## orthorhombic BHf3N2 (Immm), (001) biaxial strain, ε = -0.75%
r2SCAN+rVV10 results
volume: 12.1 Å³ per atom

## BaGeSb (P-6m2)
r2SCAN-L results
volume: 33.0 Å³ per atom

## KYS2 (R-3m), +2% biaxial strain in the (11-20) plane
r2SCAN results
volume: 26.7 Å³ per atom
experimental value: unstrained KYS2 (R-3m): volume 25.54 Å³/atom (293 K, diffraction)

## trigonal ordered PbSi0.25Ge0.75 (P3m1)
PBEsol results
volume: 31.0 Å³ per atom

## monoclinic CdSSe5Zn5 (Cm)
PET-OMAD-S (machine-learned potential) results
volume: 22.7 Å³ per atom

## orthorhombic Cl2SiSr3 (Immm)
HISS results
volume: 31.5 Å³ per atom

## orthorhombic In2O8PW (Cmmm)
HSE06 results
volume: 10.9 Å³ per atom

## tetragonal AgMgSn2 (P4/mmm)
PET-OMAD-S (machine-learned potential) results
volume: 21.8 Å³ per atom

## Sr2AgAuPd2Si4 (C222)
HSE06 results
volume: 19.2 Å³ per atom

## phase III KNO3, (10-10) biaxial strain, ε = -0.5%
r2SCAN results
volume: 14.8 Å³ per atom
experimental value: unstrained KNO3 (R3m): volume 15.53 Å³/atom (298 K, diffraction)

## cubic AlCl6LiRb2 (Fm-3m)
MACE-MPA-0 (machine-learned potential) results
volume: 25.0 Å³ per atom

## tetragonal GeN2Na2 (I4/mmm), (100) biaxial strain, ε = -0.75%
PBEsol results
volume: 16.0 Å³ per atom

## La3YO6 (Cm)
HSE06 results
volume: 15.6 Å³ per atom

## orthorhombic As2MgSi (Pna2_1)
PBEsol results
volume: 23.4 Å³ per atom

## rhombohedral Te2Zr (R-3m), ε_[11-20] = +1.2%, uniaxial
HSE06+D3(BJ) results
volume: 29.3 Å³ per atom

## Li2CuVS3Se (Cm)
r2SCAN+SOC results
volume: 24.2 Å³ per atom

## orthorhombic Ag3Al2Au3GaY3 (Imm2), ε_[001] = +3.6%, uniaxial
PBEsol results
volume: 19.2 Å³ per atom

## tetragonal AsB2N (P-4m2), under 4 GPa pressure
GFN1-xTB (tight binding) results
volume: 9.4 Å³ per atom

## trigonal As2LaZn2 (P-3m1)
r2SCAN results
volume: 22.0 Å³ per atom

## hexagonal CCsFO3Pb (P-6m2)
PBEsol results
volume: 17.7 Å³ per atom
experimental value: volume 18.35 Å³/atom (293 K, diffraction)

## tetragonal Co2MnPt (P4/mmm)
r2SCAN results
volume: 13.1 Å³ per atom

## trigonal C6Si5W (P3m1)
HSE06 results
volume: 10.7 Å³ per atom

## cubic spinel Ge3N4, ε_[001] = +1%, uniaxial
rMS-RPBEl results
volume: 10.1 Å³ per atom

## monoclinic O3PdSe (P2_1/m)
LDA results
volume: 14.1 Å³ per atom
experimental value: volume 15.14 Å³/atom (193 K, diffraction)

## orthorhombic ordered YNi4Sn0.5Ge0.5 (Immm)
r2SCAN results
volume: 14.4 Å³ per atom

## tetragonal AgHg2ScSe4 (I-42m)
HSE06 results
volume: 28.7 Å³ per atom

## anti-CdI2-type CTa2, (11-20) biaxial strain, ε = -0.8%
r2SCAN+SOC results
volume: 13.6 Å³ per atom
experimental value: unstrained CTa2 (P-3m1): volume 13.77 Å³/atom (293 K, diffraction)

## trigonal ordered Sc0.25Ga0.5Al0.25N (P3m1)
PET-OMat-S (machine-learned potential) results
volume: 12.2 Å³ per atom

## Ca2RhCuN (P4/mmm)
r2SCAN+D3(BJ)-ATM results
volume: 18.3 Å³ per atom

## Sc2Te2Se (Cc)
PBEsol results
volume: 27.2 Å³ per atom

## In5N3P2 (R-3m)
PET-OMAD-S (machine-learned potential) results
volume: 15.5 Å³ per atom

## tetragonal GeNi5Sn (P4/mmm)
PET-OMat-S (machine-learned potential) results
volume: 13.3 Å³ per atom